Computed values

* La2Au4Ag3 [Fmmm]: r2SCAN meta-GGA mean density of states in a window of roughly ±0.2 eV centred on E<sub>F</sub> 0.499 states/eV per atom
* Nb<sub>2</sub>O<sub>3</sub> [C2/c, #15], (100) surface, 8.2 Å slab: r2SCAN meta-GGA mean density of states in a window of roughly ±0.2 eV centred on E<sub>F</sub> 0.247 states/eV per atom
* MnFe<sub>2</sub>GeN [I4/mcm, #140]: GGA-PBEsol (remark: not the ground state; doubtful) mean density of states in a window of roughly ±0.2 eV centred on E<sub>F</sub> 0.817 states/eV per atom
* FeNi5Ga2 [I4/mmm], (100) surface, 7.3 Å film: GGA-PBEsol mean density of states in a window of roughly ±0.2 eV centred on E<sub>F</sub> 0.789 states/eV per atom, spin polarisation in the vicinity of the Fermi level -43.40 %, highest spin magnetic moment among all atomic sites 3.019 μ_B
* Mn3Sn2 [R-3m]: r2SCAN meta-GGA (remark: not the ground state) mean density of states in a window of roughly ±0.2 eV centred on E<sub>F</sub> 0.722 states/eV per atom, spin polarisation in the vicinity of the Fermi level -43.84 %, highest spin magnetic moment among all atomic sites 3.748 μ_B; vs observed: Mn3Sn2 (Pnma): ordered moment = 2.3 μB (powder, for Mn, neutron diffraction at low temperature)
* FeCo5Pd2 [P3m1], (11-20) surface, 5.1 Å film: GGA-PBEsol mean density of states in a window of roughly ±0.2 eV centred on E<sub>F</sub> 1.008 states/eV per atom, spin polarisation in the vicinity of the Fermi level -64.85 %, highest spin magnetic moment among all atomic sites 2.976 μ_B
* Al<sub>5</sub>Ru<sub>6</sub>Mo [Immm, #71], (001) surface, 6.3 Å slab: DFT-LDA mean density of states in a window of roughly ±0.2 eV centred on E<sub>F</sub> 0.783 states/eV per atom
* CuPt<sub>3</sub>Mn [Cmcm, #63], (110) surface, 7.6 Å slab: r²SCAN+rVV10 (remark: not the ground state) mean density of states in a window of roughly ±0.2 eV centred on E<sub>F</sub> 0.633 states/eV per atom, spin polarisation in the vicinity of the Fermi level 10.06 %, highest spin magnetic moment among all atomic sites 4.329 μ_B
* Co<sub>3</sub>WTi<sub>2</sub>Ge<sub>3</sub> [Amm2, #38], (010) surface, 20.9 Å slab: GGA-PBEsol mean density of states in a window of roughly ±0.2 eV centred on E<sub>F</sub> 0.827 states/eV per atom, spin polarisation in the vicinity of the Fermi level -10.89 %, highest spin magnetic moment among all atomic sites 1.008 μ_B
* Bi<sub>2</sub>CoLa<sub>4</sub> [I4/mmm, #139], (100) surface, 12.4 Å slab: GGA-PBEsol mean density of states in a window of roughly ±0.2 eV centred on E<sub>F</sub> 0.866 states/eV per atom
* AlGaHf [P4/nmm, #129], (100) surface, 3.8 Å slab: GGA-PBEsol (remark: doubtful) mean density of states in a window of roughly ±0.2 eV centred on E<sub>F</sub> 0.973 states/eV per atom
* ZnMg<sub>4</sub>Sr<sub>5</sub> [P4/mmm, #123], (101) surface, 4.0 Å slab: BEEF-vdW mean density of states in a window of roughly ±0.2 eV centred on E<sub>F</sub> 1.295 states/eV per atom
* SnZrTe<sub>4</sub> [P2/m, #10], 2D slab, 2-layer slab: rVV10 (remark: doubtful: the cells may differ in a second way, such as a distortion that only some of them made, so their differences needn't come from the stated change) mean density of states in a window of roughly ±0.2 eV centred on E<sub>F</sub> 0.413 states/eV per atom
* SnZrSe<sub>4</sub> [Pmn2<sub>1</sub>, #31], 2D slab, layer number N = 1: rVV10 mean density of states in a window of roughly ±0.2 eV centred on E<sub>F</sub> 0.246 states/eV per atom
* NbTa<sub>2</sub> [I4/mmm, #139]: r²SCAN+SOC mean density of states in a window of roughly ±0.2 eV centred on E<sub>F</sub> 1.360 states/eV per atom, Fermi-surface average of v<sub>F</sub> 4.784 10⁵ m/s
* Ni<sub>3</sub>W [I4/mmm, #139], (100) surface, 5.3 Å slab: HISS+SOC mean density of states in a window of roughly ±0.2 eV centred on E<sub>F</sub> 0.537 states/eV per atom
* Sn<sub>4</sub>AuPd<sub>2</sub> [R-3m, #166], (0001) surface, 9.2 Å slab: optB86b-vdW mean density of states in a window of roughly ±0.2 eV centred on E<sub>F</sub> 0.658 states/eV per atom
* CuCo<sub>4</sub>Sc<sub>5</sub> [P4/mmm, #123], (110) surface, 8.7 Å slab: DFT-LDA mean density of states in a window of roughly ±0.2 eV centred on E<sub>F</sub> 0.921 states/eV per atom
* Nb8Fe [Fmmm], (001) surface, 20.5 Å film: N12 mean density of states in a window of roughly ±0.2 eV centred on E<sub>F</sub> 1.068 states/eV per atom
* Hf6NiSe2 [P-62m], (10-10) surface, 19.0 Å film: HSE06 hybrid DFT mean density of states in a window of roughly ±0.2 eV centred on E<sub>F</sub> 0.528 states/eV per atom
* anti-rutile Ti<sub>2</sub>N: BEEF-vdW mean density of states in a window of roughly ±0.2 eV centred on E<sub>F</sub> 0.490 states/eV per atom
* GaAg<sub>2</sub>PdF<sub>6</sub> [P-1, #2]: HSE12s mean density of states in a window of roughly ±0.2 eV centred on E<sub>F</sub> 0.399 states/eV per atom
* SnCu<sub>2</sub>S<sub>3</sub> [Imm2, #44], (010) surface, 22.8 Å slab: r2SCAN meta-GGA mean density of states in a window of roughly ±0.2 eV centred on E<sub>F</sub> 0.036 states/eV per atom
* Ta2RuPt [I4/mmm]: GGA-PBEsol mean density of states in a window of roughly ±0.2 eV centred on E<sub>F</sub> 0.673 states/eV per atom, Fermi-surface average of v<sub>F</sub> 5.697 10⁵ m/s, shear modulus (VRH average) 94.98 GPa, VRH Young's modulus 255.2 GPa, elastic stiffness coefficient c<sub>11</sub> 327.3 GPa, elastic stiffness coefficient c<sub>12</sub> 263.8 GPa
* CuPdBa<sub>2</sub>P<sub>2</sub> [P-6m2, #187]: GAM mean density of states in a window of roughly ±0.2 eV centred on E<sub>F</sub> 0.256 states/eV per atom
* In<sub>2</sub>ZnSc, thin film exposing the (001) face, approximately 7 Å in thickness, {0001}-oriented in the parent hexagonal frame, gallium in place of the outermost indium: TM mean density of states in a window of roughly ±0.2 eV centred on E<sub>F</sub> 0.599 states/eV per atom
* HfPd8Al2 [Immm], (001) surface, 18.2 Å film: GGA-PBEsol mean density of states in a window of roughly ±0.2 eV centred on E<sub>F</sub> 0.323 states/eV per atom
* In<sub>5</sub>Ti<sub>2</sub>Zr [I4/mmm, #139], (100) surface, 8.5 Å slab: GGA-PBEsol mean density of states in a window of roughly ±0.2 eV centred on E<sub>F</sub> 0.905 states/eV per atom
* NbTaTi<sub>2</sub>N<sub>4</sub> [I4/mmm, #139], (100) surface, 6.5 Å slab: GGA-PBEsol mean density of states in a window of roughly ±0.2 eV centred on E<sub>F</sub> 0.541 states/eV per atom
* Pd2AuBi [Fm-3m], (110) surface, 4.6 Å film: GGA-PBEsol (remark: doubtful) mean density of states in a window of roughly ±0.2 eV centred on E<sub>F</sub> 0.713 states/eV per atom
* Ir2PdGa3 [P4/mmm], (110) surface, 10.3 Å film: v2-sregTM mean density of states in a window of roughly ±0.2 eV centred on E<sub>F</sub> 0.391 states/eV per atom
* AmP [Fm-3m], (001) surface, 16.8 Å film: PBEsol+SOC mean density of states in a window of roughly ±0.2 eV centred on E<sub>F</sub> 2.113 states/eV per atom, highest spin magnetic moment among all atomic sites 5.757 μ_B, maximum on-site orbital magnetic moment (absolute value) 1.149 μ_B